compound & space group & system & functional & atomic volume [A^3/atom] & experimental value \\
\hline
Ta2NbRu3 & P4/mmm & at 5 GPa & DFT (r2SCAN) & 15.6 & - \\
CoZnO$_2$ & Pmmm, orthorhombic & - & DFT (PBEsol) & 9.4 & - \\
Rb2AgBiF6 & Fm-3m & - & SCAN+rVV10 & 19.3 & - \\
indium digermanate & Fd$\bar{3}$m, cubic & biaxially strained by +1.5% in the (111) plane & PET-OMAD-S (machine-learned potential) & 10.7 & unstrained In2Ge2O7 (C2/m): volume 12.73 Å³/atom (300 K, diffraction) \\
CoRhCaP$_2$ & I$\bar{4}$m2, tetragonal & biaxially strained by +1.5% in the (100) plane & PET-OMat-S (machine-learned potential) & 15.4 & - \\
SnGe5SeTe5 & Cm & - & DFT (r2SCAN) & 28.2 & - \\
rock-salt magnesium monosulfide & Fm$\bar{3}$m, cubic & - & vdW-DF3-opt2 & 17.6 & volume 17.61 Å³/atom (diffraction) \\
TiSHCl & R3m, rhombohedral & biaxially strained by -1.6% in the (0001) plane & HSE06+D3 & 14.2 & - \\
GePb$_8$C$_3$ & P3m1, trigonal & biaxially strained by +0.5% in the (0001) plane & rev-vdW-DF2 & 26.7 & - \\
GaAlCdPtSc$_4$ & R3m, rhombohedral & - & DFT (PBEsol) & 18.9 & - \\
HfOI2 & R3m & - & rev-vdW-DF2 & 23.7 & - \\
Hf3Si3N8 & R3 & - & DFT (PBEsol) & 11.5 & - \\
NiCo & Pmma, orthorhombic & at 20 gigapascals & DFT (PBEsol) & 9.7 & - \\
3R-CuLaO$_2$ & - & biaxially strained by -0.8% in the (10$\bar{1}$0) plane & hybrid DFT (HSE06) & 17.9 & unstrained CuLaO2 (R-3m): volume 18.10 Å³/atom (diffraction) \\
L12 Pt$_3$Ti & - & uniaxially strained by -2% along [110] & MEAM (force field) & 15.2 & unstrained Pt3Ti (Pm-3m): volume 14.80 Å³/atom (diffraction) \\
Mo$_2$Ti$_4$ZrHfC$_6$ & Pm, monoclinic & - & DFT (r2SCAN) & 12.2 & - \\